Within PBE+D3(BJ), CdSn5O6 [Pmm2] is found to have an atomic volume of 17.1 A^3/atom.

Within r²SCAN, Ge on the B site in boron thiophosphate [I-4] (substituted fraction x = 1/5) is found to have a unit cell dimension a of 5.409 Å, a unit-cell edge length c of 8.272 Å, a ⟨d⟩ from the doped site to its 4 NNs of 2.370 Å and a volumetric strain based on volume per atom of 5.804 %.

Cu on the Fe site in Zr2Fe [I4/mcm] (substituted fraction x = 1/8) was studied in LDA, where its average DOS within approximately ±0.4 eV of the Fermi level equals 1.092 states/eV per atom.

The (11-20) surface of W2MoTaN4 [P3m1] (5.8 Å slab) was studied in GGA-PBEsol (remark: doubtful: it includes the strain energy of another functional's geometry), where its γ_surf equals 2.76 J/m2.

Within GGA-PBE, the (311) surface of copper [Fm-3m] (9.7 Å slab) is found to have a work function φ of 4.50 eV. As measured, the (311) surface of Cu (Fm-3m) has a work function of 4.42 eV ((311) face).

Within GGA-PBE, the (10-11) surface of AgAl [R-3m] (7.7 Å film) is found to have an average distance from each atom to its closest neighbor of 2.691 Å, a film thickness (nucleus to nucleus) of 6.730 Å and a minimum atomic pair distance r_min of 2.669 Å.

A sheet of Ga2SeS [P-3m1] (4 layers) was studied in PBEsol+D3(BJ), where its valence band maximum below the vacuum level equals 5.50 eV.

A sheet of HfZr2Se6 [P-31m] (1 layer) was studied in PBE+D3(BJ), where its calculated E_gap equals 0.41 eV.